Simulation summary

Within MACE-MPA-0 (machine-learned potential), VWN2 (Imm2, #44) is found to have an isotropic shear modulus μ (Hill approximation) of 143.6 GPa and a Hill-averaged Young's modulus of 376.8 GPa.
A free-standing 2D crystal of Zr2N2ClBr (R3m, #160) (layer count 2) was studied in HSE06, where its computed direct gap Eg,dir equals 2.924 eV.
Within PET-OMAD-S (machine-learned potential), B1 AlN(001) (10.1 Å slab) is found to have a specific surface energy of 1.50 J/m^2.
Within PBE0@PBE, zincblende GaP(110) (F-43m, #216) (7.8 Å slab) is found to have a VBM depth below vacuum of 6.16 eV. Measurements on it find an ionisation energy of 6.01 eV ((110) face).
Within PBEsol, Sc2CS (R3m, #160) is found to have a lattice constant a of 3.702 Å and a lattice parameter c of 19.64 Å.
Within PBE0@PBE, a free-standing 2D crystal of ordered GaTe0.5Se0.5 (P-3m1, #164) (layer count 3) is found to have a computed direct gap Eg,dir of 2.072 eV. Experimentally, GaTe0.5Se0.5 (alloy, monoclinic, C2/m) has a band gap of 1.8 eV (nanostructure, photoluminescence).
N_Se (site 2 of 3) in ordered WS0.5Se1.5 (P3m1, #156) (on 1 of 12 sublattice sites) was studied in rev-vdW-DF2, where its computed highest occupied to lowest unoccupied eigenvalue gap equals 0.000 eV.
HfTi2C3(10-10) (P-3m1, #164) (8.2 Å slab) was studied in r2SCAN (remark: doubtful: it includes the strain energy of another functional's geometry), where its specific surface energy equals 4.29 J/m^2.
YHg(110) (Pm-3m, #221) (13.0 Å slab) was studied in PBEsol, where its electronic density of states near the Fermi level (within about 0.2 eV) equals 1.048 states/eV per atom.
Ge_Ga in Ti2Ga (P63/mmc, #194) (on 1 of 12 sublattice sites) was studied in r2SCAN, where its electronic density of states near the Fermi level (within about 0.4 eV) equals 0.938 states/eV per atom.
Y3Ag3PbSi2 (P-6, #174) was studied in PET-MAD-S 1.6 (machine-learned potential), where its bulk modulus B equals 84 GPa.
Within PBE, the (10-10) surface of CoNi2Si6 (P-3m1) (6.6 Å film) is found to have a specific surface energy of 1.55 J/m^2.
W2Mo (I4/mmm, #139) was studied in PBEsol, where its electronic density of states near the Fermi level (within about 0.2 eV) equals 0.518 states/eV per atom.
CoNi2PdSi8 (Pmm2) was studied in SevenNet-0 (machine-learned potential), where its vt (polycrystal) equals 1.838 km s⁻¹ and its Debye temperature from elastic constants equals 259.0 K.
ordered Zr0.5Ti0.5H (Pmmm, #47) was studied in PBEsol, where its lattice constant a equals 3.026 Å, its lattice parameter b equals 3.104 Å and its lattice parameter c equals 4.769 Å.
A neutral O vacancy in MnAl2O4 spinel (Fd-3m) (56-atom cell, from the pure elements) was studied in PBE, where its formation enthalpy equals 5.80 eV.
Within PBE+D3(BJ), N_S in ordered GaSe0.75S0.25 (P3m1, #156) (on 1 of 4 sublattice sites) (remark: doubtful) is found to have a net spin magnetisation per cell of 0.223 Bohr magnetons and a largest local magnetic moment (spin contribution) of 0.052 Bohr magnetons.
Within PBEsol, ThNiIn(10-10) (P-62m, #189) (12.5 Å slab) is found to have an electron work function of 3.18 eV.
In2Ga2AlAs5 (R3m, #160) was studied in PBE0, where its computed largest energy gap near the Fermi level equals 1.520 eV and its computed highest occupied to lowest unoccupied eigenvalue gap equals 1.520 eV.
CdO (Fm-3m) was studied in PBEsol, where its average volume per atom equals 13.0 A^3/atom. Measurements on it find a volume of 12.94 Å³/atom (diffraction).
Within HSE06@PBE, Ga2S3(11-20) (R-3c, #167) (6.2 Å slab) is found to have a VBM depth below vacuum of 6.87 eV.
Within PBE, SnSe2(10-11) (P6222, #180) (10.1 Å slab) (remark: doubtful: the cells may differ in a second way, such as a distortion that only some of them made, so their differences needn't come from the stated change) is found to have a specific surface energy of 0.01 J/m^2.
Within HSEsol, a free-standing 2D crystal of Pt3SSe5 is found to have a computed largest energy gap near the Fermi level of 2.161 eV and a computed highest occupied to lowest unoccupied eigenvalue gap of 2.161 eV.
A thin (110)-oriented layer of IrCoAl2 (roughly 8 Å in thickness, outermost Al sites occupied by Ti) was studied in PBE, where its electron work function equals 4.64 eV.